Calculated properties

Calculations on rhombohedral YFrSe2 in R-3m, No. 166 with LDA+SOC yield a computed Eg of 1.50 eV.
With HSE06, we obtain for hexagonal ZrSiC2 in P63mc, No. 186 a computed Eg of 1.35 eV.
Calculations on wurtzite beryllium monosulfide (under biaxial strain of -1.5% in the (11-20) plane) with HSE06 yield a computed Eg of 4.56 eV. Experimentally, unstrained BeS (F-43m) has a band gap of 5.5 eV.
Calculations on hexagonal close-packed aluminium (+1.6% uniaxial deformation along [0001]) with vdW-DF3-opt1 yield a computed Eg of 0.00 eV. In the lab, unstrained Al (Fm-3m) shows a band gap of 0 eV (a metal, no gap).
With LDA, we obtain for hexagonal FeB (iron monoboride) in P-6m2, No. 187 a computed Eg of 0.00 eV. Experimentally, FeB (Pnma) has a band gap of 0 eV (a metal, no gap).
Calculations on tetragonal AcCsF4 in P4/mmm, No. 123 (+2% uniaxial deformation along [001]) with HSEsol yield a computed Eg of 7.88 eV.
Calculations on tetragonal SnZn2S4 in I-4, No. 82 (lattice parameters set to Zn2SnSe4 values) with RS-DDH yield a computed Eg of 2.52 eV.
With TPSSh, we obtain for KLa2FeO6 in R-3 a computed Eg of 1.77 eV.
With HSE06, we obtain for hexagonal InPd2Sr in P63/mmc, No. 194 (+0.5% uniaxial deformation along [11-20]) a computed Eg of 0.00 eV.
With HSE06, we obtain for orthorhombic Mo2W3Ta in Cmm2, No. 35 a computed Eg of 0.00 eV.
With HSE06, we obtain for Cu2InBTe2Se2 in P1 a computed Eg of 1.57 eV.
Calculations on Mg3CdTe4 in P-43m (-1% uniaxial strain along [111]) with OFR2 yield a computed Eg of 2.13 eV. In experiments on Mg3CdTe4 (alloy, F-43m), the band gap is 2.8 eV (film).
With DD-RSH-CAM+SOC, we obtain for monoclinic Pd4Y3LaO10 in Pm, No. 6 a computed Eg of 3.92 eV.
With HSEsol+SOC, we obtain for tetragonal Hf4AlN4 in I4/m, No. 87 (under 8 GPa) a computed Eg of 0.00 eV.
With PBEsol, we obtain for rhombohedral BeK4As2 in R-3m, No. 166 a computed Eg of 0.92 eV.
Calculations on AuNiP in P4/nmm with HISS yield a computed Eg of 0.00 eV.
Calculations on AgCuAl4 in P4/mmm with LDA (VWN) yield a computed Eg of 0.00 eV.
Calculations on trigonal AgYSe2 in P-3m1, No. 164 with DD-r2SCANH yield a computed Eg of 2.13 eV.
With HSE06, we obtain for BaSrAg2S2Se in Cm a computed Eg of 1.89 eV.
With evGW@r2SCAN, we obtain for monoclinic Nb3LiNa2O6 in Cm, No. 8 a computed Eg of 2.57 eV.
Calculations on PbZnSnS3 in P3m1 (on the lattice of PbCdSnS3) with HSE06 yield a computed Eg of 0.72 eV.
Calculations on trigonal RbGeSbBr6 in P312, No. 149 (+2% [0001] uniaxial strain, lateral dimensions fixed) with DD-PBE0 yield a computed Eg of 4.22 eV.
Calculations on orthorhombic ordered Ga0.75Al0.25P0.25As0.75 in Pmm2, No. 25 with PBEsol yield a computed Eg of 0.99 eV.
With HSE06, we obtain for rhombohedral Y6TeO12 in R-3, No. 148 a computed Eg of 4.95 eV.
With HSE06, we obtain for rhombohedral AuAg3Se2 in R32, No. 155 a computed Eg of 0.61 eV. Experimentally, AuAg3Se2 (I4132) has a band gap of 0.9 eV (powder, diffuse reflectance).
Calculations on cubic YBiF6 in Fm-3m, No. 225 with r2SCAN yield a computed Eg of 6.04 eV.
With PBEsol+D3, we obtain for 4H-gallium monoselenide (-2% uniaxial deformation along [11-20]) a computed Eg of 0.89 eV. Measurements on GaSe (P63mc) find a band gap of 2.3 eV (film, 3 layers, 77 K, scanning tunnelling spectroscopy).
Calculations on tetragonal Zn2RuLa3 in P4/mmm, No. 123 (under biaxial strain of -2.4% in the (001) plane) with HISS yield a computed Eg of 0.00 eV.
Calculations on Ag (metallic silver) (-2% uniaxial deformation along [110]) with TPSS yield a computed Eg of 0.00 eV. As measured, unstrained Ag (Fm-3m) has a band gap of 0 eV (a metal, no gap).
Calculations on Zr2P2S in I4/mmm with HSE06 yield a computed Eg of 0.00 eV.
With HSE03, we obtain for rhombohedral Sn4PdCo2 in R-3m, No. 166 (+2.25% (0001) biaxial strain, out-of-plane dimension fixed) a computed Eg of 0.00 eV.
Calculations on tetragonal VRb2F4 in I4/mmm, No. 139 (under biaxial strain of -0.5% in the (001) plane) with r2SCAN yield a computed Eg of 1.87 eV.